With hybrid DFT (HSE06), we obtain for NiLi (Pm-3m) a volume per atom of 10.9 Å³/atom. Calculations on ZnCd2BeTe4 (R3m) ((0001) in-plane biaxial strain of +3%, no out-of-plane cell relaxation) with PET-OMAD-S (machine-learned potential) yield a lowest optical-branch frequency at the BZ center (negative for an imaginary mode) of 29.55 cm-1. Calculations on Mg2CaSb2 (P-3m1) ((0001) in-plane biaxial strain of +1%) with GLLB-SC yield a harmonic mean of the directional hole effective masses of 0.260 m_e. Calculations on NiAs-type palladium monotelluride ((10-10) in-plane biaxial strain of +1.2%) with hybrid DFT (HSE06) yield an electronic DOS in a window of about ±0.2 eV centered on the Fermi energy of 0.389 states/eV per atom, a mean Fermi speed of 6.737 10⁵ m/s, an energy difference ΔE with respect to the unstrained lattice of 1.383 meV per atom and an average in-plane stress (tensile positive) of 0.937 GPa. With DFT (r2SCAN), we obtain for AlGa3In3As7 (R3m) a harmonic mean of the directional hole effective masses of 0.086 m_e. With B3LYP, we obtain for aluminum monoxycarbide (Al2CO) (I-42d) a calculated bandgap of 3.48 eV. Calculations on AgHSe (Aem2) (+2% biaxial strain in the (100) plane) with r2SCAN+D3(BJ) yield a distance from hydrogen to the furthest atom in its first coordination sphere of 1.471 angstrom and an out-of-plane strain ε_⊥ for the (100) orientation of -1.934 %. With DFT (PBEsol), we obtain for NiTiBaAs2 (I-4m2) an enthalpy of formation of -0.94 eV atom⁻¹. Calculations on AlCuCoTi (Pmm2) with HSE12 yield an electronic DOS in a window of about ±0.2 eV centered on the Fermi energy of 0.477 states/eV per atom and a mean Fermi speed of 4.789 10⁵ m/s. Calculations on TaCo2Ga (Fm-3m) with DFT (PBEsol) yield an electronic DOS in a window of about ±0.2 eV centered on the Fermi energy of 0.435 states/eV per atom, a mean Fermi speed of 2.854 10⁵ m/s, a spin polarization ratio near the Fermi energy of 9.85 % and a largest atomic spin magnetic moment of 0.994 Bohr magnetons. Calculations on ordered Mg0.2Cd0.2Zn0.6S0.2Se0.8 (Cm) with DFT (r2SCAN) yield a harmonic mean of the directional hole effective masses of 0.351 m_e, a highest Γ-point phonon frequency of the simulation cell of 317.1 cm-1 and a Mg2Zn3SSe4–Cd2Zn3SSe4 mixing energy (Cm endmembers as reference) of 5.485 meV per atom. With BEEF-vdW, we obtain for SnSeS4 (P2/m) a volume per atom of 24.7 Å³/atom. Calculations on CaMg5P4 (P-3m1) with PET-OMAD-S (machine-learned potential) (remark: without LO-TO splitting) yield a highest-frequency Γ mode without LO–TO splitting of 335 cm-1. Calculations on WAuNi2 (I-4m2) with EAM (force field) (remark: without LO-TO splitting) yield a highest-frequency Γ mode without LO–TO splitting of 234 cm-1. Calculations on zircon-type LuPO4 (I41/amd) (+3% uniaxial strain along [001], other dimensions held) with PET-OMat-S (machine-learned potential) yield an energy difference ΔE with respect to the unstrained lattice of 11.27 meV per atom and a uniaxial tensile stress (negative in compression) of 9.886 GPa. With evGW0@r2SCAN, we obtain for LiHgSeI (R3m) a calculated bandgap of 0.96 eV. Calculations on rock salt gallium nitride (Fm-3m) with HISS yield a calculated bandgap of 2.69 eV. In the lab, GaN (hexagonal) shows a band gap of 3.4 eV (298 K, direct, approximate). With hybrid DFT (HSE06), we obtain for ordered Ti0.5Zr0.5Zn (Fm-3m) an enthalpy of formation of -0.22 eV atom⁻¹. With HSE12s+SOC, we obtain for Sn3Pb2BeTe6 (C2/m) (remark: doubtful: the gap is so narrow that the bands may be crossed or inverted) a calculated bandgap of 0.11 eV. Calculations on HSbS2 (C2/m) with AFQMC yield an E_coh of 3.007 eV atom⁻¹. With hybrid DFT (HSE06), we obtain for PbGeSi3 (R3m) (remark: doubtful: it includes the strain energy of another functional's geometry) an enthalpy of formation of 0.26 eV atom⁻¹. With DFT (PBEsol), we obtain for GaAuZr6 (Pm-3) an enthalpy of formation of -0.40 eV atom⁻¹. With DFT (r2SCAN), we obtain for AgFrF5 (C2/m) a volume per atom of 18.6 Å³/atom. With rMS-RPBEl, we obtain for ordered Ag2ZnIn0.5Ga0.5 (Cmmm) (+1.5% [001] uniaxial strain) (remark: doubtful: it relaxed to a cell whose proportions differ from the given one's by over 8%) a calculated bandgap of 0.00 eV. With DFT (PBEsol), we obtain for NaK2H2F (Cmcm) a volume per atom of 18.1 Å³/atom. With SCAN+rVV10, we obtain for VWO4 (Imm2) (remark: doubtful: it includes the strain energy of another functional's geometry) an enthalpy of formation of -2.20 eV atom⁻¹. With r2SCAN+D4, we obtain for BiMgO3 (R-3) a volume per atom of 13.4 Å³/atom. With r2SCAN+D3(BJ), we obtain for SnSSe (Pmn21) a lattice constant a of 3.746 angstrom, a b-axis lattice constant of 6.471 angstrom, a c of 12.23 angstrom, a density of 5.147 g/cm^3 and an average nearest-neighbor distance of 2.615 angstrom. With DFT (PBEsol), we obtain for Zn2AgZr (F-43m) a bulk modulus B_0 of 119 GPa. Calculations on Sc4SSe3Te2 (R3m) with r2SCAN+D3(BJ) yield an electron effective mass of 0.71 m_e. Calculations on SiC (P42/mnm) (-1% uniaxial strain along [100]) with DFT (r2SCAN) (remark: without LO-TO splitting) yield a highest-frequency Γ mode without LO–TO splitting of 933 cm-1. When unstrained SiC (3-layer polytype, F-43m) is measured, the highest zone-centre phonon is 795 cm⁻¹ (Raman). With DFT (r2SCAN), we obtain for Hg2Zn3CdS5Se (Cm) ((001) in-plane biaxial strain of +2.4%) an energy difference ΔE with respect to the unstrained lattice of 9.097 meV per atom and an average in-plane stress (tensile positive) of 2.610 GPa.